Calculations on K2IBr (space group P4/mmm) with PBE yield a bulk modulus of 14 GPa. When Cu (Fm-3m) is measured, the bulk modulus is 135.3 GPa (single crystal, from literature single-crystal elastic constants). With PBEsol, we obtain for Cu a bulk modulus of 168 GPa. Experiment gives F3KNi (Pm-3m) a bulk modulus of 85.07 GPa (perovskite, 298 K, adiabatic, ultrasonic pulse). Calculations on perovskite F3KNi with PBE yield a bulk modulus of 76 GPa. Calculations on Hf2RhGa (space group Pmmm) with PET-OMat-S (machine-learned potential) yield a bulk modulus of 137 GPa. In experiments on BP (F-43m), the bulk modulus is 172 GPa. With LDA, we obtain for BP (space group P63/mmc) a bulk modulus of 75 GPa. Calculations on AgHgBiS3 (space group Cc) with PET-OMAD-S (machine-learned potential) yield a bulk modulus of 40 GPa. Calculations on PdNi2 (space group Immm) with SevenNet-l3i5 (machine-learned potential) yield a bulk modulus of 178 GPa. Experiment gives CTa (Fm-3m) a bulk modulus of 344 GPa (room-temperature experiment of Brown et al. 1966). With optB88-vdW, we obtain for cubic CTa a bulk modulus of 325 GPa. With GFN1-xTB (tight binding), we obtain for MoSe7TeW3 (space group P3m1) a bulk modulus of 56 GPa. Calculations on GeSn (space group P6_3mc) with r2SCAN yield a bulk modulus of 55 GPa. Calculations on TiSiC2 (space group P-4m2) with PBEsol yield a bulk modulus of 189 GPa. With AM05, we obtain for Mg2SnSiO6 (space group Cm) a bulk modulus of 82 GPa. Measurements on Si (Fd-3m) find a bulk modulus of 98 GPa (diamond). Calculations on Si with WC yield a bulk modulus of 94 GPa. Calculations on GaN4Sc3 (space group C2/m) with PBEsol yield a bulk modulus of 212 GPa. With PET-MAD-S 1.6 (machine-learned potential), we obtain for Al6As7Ga (space group R3m) a bulk modulus of 68 GPa. Calculations on ReSSe (space group P6_3mc) with PBE+D3(BJ) yield a bulk modulus of 55 GPa. As measured, MgO (rock salt, Fm-3m) has a bulk modulus of 162.8 GPa (single crystal, 300 K, Brillouin light scattering with XRD). Calculations on MgO (space group P63mc) with SevenNet-l3i5 (machine-learned potential) yield a bulk modulus of 115 GPa. Calculations on B2 ZrRu (space group Pm-3m) with MACE-MPA-0 (machine-learned potential) yield a bulk modulus of 191 GPa. With SevenNet-l3i5 (machine-learned potential), we obtain for MgO3Os (space group R-3) (remark: doubtful: it relaxed to a cell whose proportions differ from the given one's by over 8%) a bulk modulus of 138 GPa. Measurements on BaC2MgO6 (R-3c) find a bulk modulus of 66.2 GPa (single crystal, single-crystal X-ray diffraction in a diamond-anvil cell). With MACE-MPA-0 (machine-learned potential), we obtain for norsethite BaC2MgO6 (space group R-3m) a bulk modulus of 68 GPa. Measurements on AgMg (Pm-3m) find a bulk modulus of 66 GPa. With r2SCAN+rVV10, we obtain for B2 AgMg a bulk modulus of 74 GPa. With PET-OMat-S (machine-learned potential), we obtain for Al2NbRu4Ti (space group P4/mmm) a bulk modulus of 213 GPa. Calculations on BiIn3 (space group Fm-3m) with PBEsol yield a bulk modulus of 43 GPa. Calculations on NbSi3C4 (space group P3m1) with MACE-MPA-0 (machine-learned potential) yield a bulk modulus of 190 GPa.